Benchmark for SrRh2B2 (Fddd)

Volume. Calculations give 15.08 Å³/atom with DFT (r2SCAN), 15.3 Å³/atom with PET-OMat-S (machine-learned potential), 14.96 Å³/atom with r2SCAN+D3(BJ)-ATM, 15.42 Å³/atom with SevenNet-l3i5 (machine-learned potential), 14.8 Å³/atom with DFT-PBEsol, 15.28 Å³/atom with DFT-PBE and 14.77 Å³/atom with PET-OMAD-S (machine-learned potential). Experiment gives 15.02 Å³/atom (diffraction).